Compound  Space group  Case  lab value  Theory  Remark  Result
LiNiVO$_{4}$ (lithium nickel vanadate)  #74  -  -  HSE  -  volume 9.8 Å³/atom
ThNi2Sn2  P4/nmm  (104) surface, no spin  -  r²SCAN  -  surface energy 1.32 J/m2
cubic double perovskite Ba$_{2}$YBiO$_{6}$  -  gap: HSE06, wavelength: 589, thickness: 500  -  HSE06 (with r2SCAN's spin-orbit coupling added)  -  computed band gap with spin-orbit coupling 3.97 eV; computed excess of the least direct gap over the band gap with spin-orbit coupling 0.01 eV
ordered Sn$_{0.25}$Ge$_{0.75}$O$_{2}$  #71  Sb atom occupying a Sn lattice site  -  a hydrogen-like model (on r2SCAN's band mass)  a hydrogen-like estimate  defect's donor level, below the conduction-band bottom 0.02 eV; defect's deepest level, from the nearer band edge 0.02 eV
Nb$_{5}$Si$_{3}$ (pentaniobium trisilicide)  #140  (112) surface  -  GGA-PBEsol  -  work function 3.77 eV
Zr$_{35}$Ti$_{36}$TaAl$_{36}$  #166  without spin polarization  -  r²SCAN  -  computed band gap 0.00 eV
CdSb2O6  P-31m  -  -  r²SCAN  -  bulk modulus 128 GPa
Zr2Fe  I4/mcm  -  -  GGA-PBEsol  -  bulk modulus 133 GPa
Bi$_{8}$Se$_{9}$  #166  -  formation enthalpy -500 kJ/mol (powder, 298 K, EMF of concentration cells)  r2SCAN+D4  -  energy of formation -0.38 eV/atom
AsS2  P21  Ge on As's site  -  r2SCAN+rVV10, against HSE06's band edges  -  defect's deepest level, from the nearer band edge 0.77 eV; defect's donor level, below the conduction-band bottom 1.58 eV; dopant acceptor level above the valence-band top 0.77 eV
(11$\bar{3}$)-oriented PbLaSe$_{3}$ surface  #14  -  -  r2SCAN+rVV10  perhaps lowered by a distortion  surface energy 0.23 J/m2
β-tin monosulfide  -  scheme: MBD-FI, parts: layers  -  HSE06 without dispersion (on r2SCAN+rVV10's structures)  -  exfoliation energy in HSE06 without a dispersion term 8.5 meV/Å²